DFT results

| compound | symmetry | system | method | remark | result | experimental value |
|---|---|---|---|---|---|---|
| YGa2 | P6/mmm, No. 191 | uniaxially strained by -1.5% along [0001] | MACE-MPA-0 (machine-learned potential) | without LO-TO splitting | highest-frequency Γ mode without LO–TO splitting 253 cm⁻¹ | - |
| WNbMo2 | C2/m, No. 12 | - | PET-OMat-S (machine-learned potential) | - | shear modulus (VRH average) 96.76 GPa; VRH Young's modulus 256.3 GPa; νH 0.324; aggregate compressional wave velocity VP 5.607 km/s; shear sound speed (polycrystalline) 2.859 km/s; Debye temperature from elastic constants 375.1 K | - |
| InI | Cmcm | - | DFT-HSE06 | - | computed Eg 1.31 eV | - |
| L12 ScIn3 | - | - | DFT-PBEsol | doubtful | Fermi-surface average of vF 5.948 10⁵ m/s | - |
| GeGa2Te4 | I-4m2, No. 119 | - | DFT-PBEsol | - | mass density 6.468 g cm⁻³; average nearest-neighbour interatomic distance 2.793 Å; unit-cell edge length a 5.738 Å; lattice constant c 11.27 Å; mean Ga-site bond distance (CN = 6) 2.841 Å | - |
| hexagonal Y2O2S | P-3m1, No. 164 | biaxially strained by -1% in the (11-20) plane | DFT-PBE | - | lattice strain Δd/d0 of the (11-20) planes 0.822 % | - |
| ZrSnSe4 | C2/m, No. 12 | - | rVV10 | doubtful | density of electronic states g(E) within roughly 0.2 eV on either side of the Fermi level 0.238 states/eV per atom | - |
| B8N7As | Fmm2 | - | GFN1-xTB (tight binding) | - | electron effective mass m* 0.56 m₀ | - |
| Mg2MnAlO5 | Ima2, No. 46 | - | PBE+U | - | formation energy from the elements -2.77 eV atom⁻¹ | - |
| Ta2NbSi6 | C222, No. 21 | under 2.5 GPa pressure | WC | - | D(EF) 0.348 states/eV per atom | - |
| InGa3SeS3 | P3m1, No. 156 | - | PET-OMAD-S+D3(BJ) (machine-learned potential) | - | cell volume per atom 22.0 Å^3/atom | - |
| TaNbN2 | Imm2 | -1.5% biaxial strain in the (001) plane | HSE06@PBE | - | computed minimum direct band gap 1.383 eV | - |
| MgZn5O6 | Cm | -3% uniaxial strain along [100] | DFT-PBEsol | - | computed Eg 1.06 eV | - |
| Ca4GeN4 | P21/c, No. 14 | biaxially strained by -1.5% in the (010) plane | r2SCAN+D3(BJ)-ATM | - | computed Eg 1.87 eV | - |
| FeNiB2 | P21/m, No. 11 | uniaxially strained by +1.6% along [001] | PET-OMat-S (machine-learned potential) | - | energy relative to the unstrained structure 1.486 meV per atom; uniaxial stress (+ tensile, − compressive) 3.756 GPa | - |
| SnPb3O4 | I4mm, No. 107 | - | SCAN | - | hole effective mass (harmonic mean over directions) 3.243 m₀ | - |
| Ti2Mo3Co3 | Amm2, No. 38 | - | PET-OMat-S (machine-learned potential) | - | formation energy from the elements 0.09 eV atom⁻¹ | - |
| AgZr2 | Fmmm, No. 69 | - | DFT-PBE | - | unit-cell edge length a 4.607 Å; unit-cell edge length b 4.614 Å; lattice constant c 12.13 Å; mass density 7.477 g cm⁻³; average nearest-neighbour interatomic distance 3.039 Å | - |
| V3Sb2 | R-3m, No. 166 | biaxially strained by -1% in the (0001) plane | DFT-PBEsol | - | computed Eg 0.00 eV | unstrained V3Sb2 (R-3m): band gap = 0 eV (a metal, no gap) |
| Mg2Pb3S4Se | Imm2 | +2% biaxial strain in the (001) plane | PET-MAD-S 1.6 (machine-learned potential) | - | cell volume per atom 24.6 Å^3/atom | - |
| MnS2 | Pnnm, No. 58 | +1.5% strain along [100], no Poisson relaxation | DFT-PBE | doubtful | density of electronic states g(E) within roughly 0.2 eV on either side of the Fermi level 0.237 states/eV per atom | - |
| WCoAs8 | P-31c, No. 163 | - | DFT-PBE | - | unit-cell edge length a 6.655 Å; lattice constant c 9.473 Å | - |
| GaB5N6 | P-62m | -0.8% biaxial strain in the (11-20) plane | r2SCAN+D3(BJ) | - | lattice strain Δd/d0 of the (11-20) planes 0.249 % | - |
| ZrS2 | - | freestanding sheet, under an in-plane biaxial strain of +2% | DFT-PBE | - | VBM depth below vacuum 6.58 eV | - |
| ZnO | P42/mnm | +3% biaxial strain in the (001) plane | DFT-PBE | - | electron effective mass m* 0.16 m₀ | unstrained ZnO (phase not stated): electron mass = 0.24 m_e (single crystal, bare mass, above LO phonon frequency, Faraday effect) |
| K2CuAs | Cmcm, No. 63 | biaxially strained by -2.25% in the (001) plane, cell otherwise fixed | DFT-PBE | - | electron effective mass m* 0.43 m₀ | - |
| GaP | R-3m, No. 166 | - | DFT-PBEsol | - | computed minimum direct band gap 1.149 eV | GaP (F-43m): smallest direct gap = 2.74 eV (gap at the Γ point) |
| scheelite LuVO4 | - | - | B3LYP | - | computed minimum direct band gap 4.342 eV | LuVO4 (I41/amd): band gap = 3.76 eV (optical absorption) |
| ScAlO3 | R3c, No. 161 | - | DFT-HSE06 | - | computed Eg 6.61 eV | - |
| NbWS4 | - | sheet, +1.6% biaxial strain in its plane | GFN1-xTB (tight binding) | - | density of electronic states g(E) within roughly 0.2 eV on either side of the Fermi level 0.867 states/eV per atom; energy relative to the unstrained structure 5.382 meV per atom; average in-plane stress (tensile positive) 1.495 N/m | - |
| GaAlAsSb | P3m1, No. 156 | under +1.8% shear between [1-100] and [0001] | optB88-vdW | - | computed Eg 0.00 eV | - |
| PbSn | R-3m, No. 166 | biaxially strained by +3% in the (10-10) plane | DFT-PBE | - | density of electronic states g(E) within roughly 0.2 eV on either side of the Fermi level 0.555 states/eV per atom; Fermi-surface average of vF 12.31 10⁵ m/s; average in-plane normal stress (+ tensile, − compressive) 0.926 GPa | - |